| formula | space group | case | measured | method | remark | net moment [μB/atom] |
|---|---|---|---|---|---|---|
| FeBiO3 | R3c | - | FeBiO3 (perovskite): saturation moment per atom 0.01 μB (in a saturating field, 5 K, weak ferromagnetism of canted antiferromagnet, epitaxial film, SQUID magnetometry) | DFT-PBEsol | not the ground state | 0.6 |
| CrTaTe4 | P2/m | spins alternating (010) planes | - | vdW-DF-cx | - | 0.0 |
| MnFeNi2 | I-4m2, #119 | - | - | DFT-PBEsol | not the ground state | 1.8 |
| L11 CoPt | R-3m, #166 | - | CoPt (P4/mmm): net moment 1.2 μB/atom | DFT-r2SCAN | - | 1.1 |
| Mo6CoAg | Pm-3 | +1.6% biaxial strain in the (001) plane | - | DFT (LDA) | - | 0.1 |
| B2 AuTi | Pm-3m | - | - | DFT-PBEsol | - | 0.4 |
| C36 TaCo2 | - | - | - | optB86b-vdW | - | 0.0 |
| NaMnTaO5 | C2/c, #15 | - | - | DFT-r2SCAN | - | 0.4 |
| LiNiVO4 (lithium nickel vanadate) | Cmcm, #63 | under +5.4% shear between [010] and [100] | - | PBE+U | - | 0.3 |
| ReSSe | P-6m2, #187 | keeping the WSSe lattice | - | PBE+D3(BJ) | - | 0.0 |
| KNiO2 | I-42d | - | - | DFT (LDA) | - | 0.0 |
| EuZnSiSe4 | Ama2, #40 | biaxially strained by +1% in the (010) plane, cell otherwise fixed | - | DFT (LDA) | - | 1.0 |
| MnPdCo2Ni4 | Pmm2, #25 | - | - | AM05 | - | 1.0 |
| MnO2 (manganese dioxide) | Pnnm, #58 | - | - | HSE03 | - | 0.0 |
| Y2MnCoO6 | P-6m2, #187 | - | - | optB86b-vdW | not the ground state | 0.6 |
| ScMn2NbO6 | R3, #146 | - | - | DFT-r2SCAN | - | 0.0 |
| VNCl | Cmmm, #65 | - | - | DFT-HSE06 | - | 0.2 |
| KCaCrF6 | P321, #150 | - | - | DFT-r2SCAN | - | 0.3 |
| MnFe | Pm-3m, #221 | - | - | BLYP | - | 1.6 |
| Cu2NiTe3 | P-6m2 | - | - | DFT-PBE | - | 0.0 |
| NiWO4 (nickel tungstate) | Cmmm, #65 | ferromagnetic (010) sheets with alternating magnetization | - | rev-vdW-DF2 | - | 0.0 |
| TaRuCoIn | P4mm, #99 | - | - | DFT-PBE | doubtful | 0.1 |
| NiClI | R3m, #160 | at p = 1 GPa | - | DFT (LDA) | - | 0.6 |
| CdCl2-type nickel chloride | - | at p = 3 GPa | - | SCAN | - | 0.7 |
| CsCo2Ta3O10 | P4/mmm, #123 | - | - | PBE+U | - | 0.4 |
| Pd2FeCo | Pmm2, #25 | - | - | DFT-PBE | - | 1.3 |
| Rb2Fe2As2O7 | Imm2, #44 | - | - | DFT-r2SCAN | - | 0.0 |
| CoNi2Si | Fm-3m, #225 | - | - | DFT (LDA) | - | 0.3 |
| Mn3GaN | Pm-3m | - | - | DFT (LDA) | - | 0.5 |
| FeNiB2 | I-4m2, #119 | -1.5% isotropic strain within the (110) plane | - | DFT-PBEsol | - | 0.2 |
| SrV2P4O14 | P-1, #2 | under uniaxial strain of +1.5% in the [010] direction | - | DFT-PBEsol | - | 0.2 |
| CuSnO2 | Imma | +2% biaxial strain in the (100) plane, other dimensions held | - | DFT-PBEsol | - | 0.1 |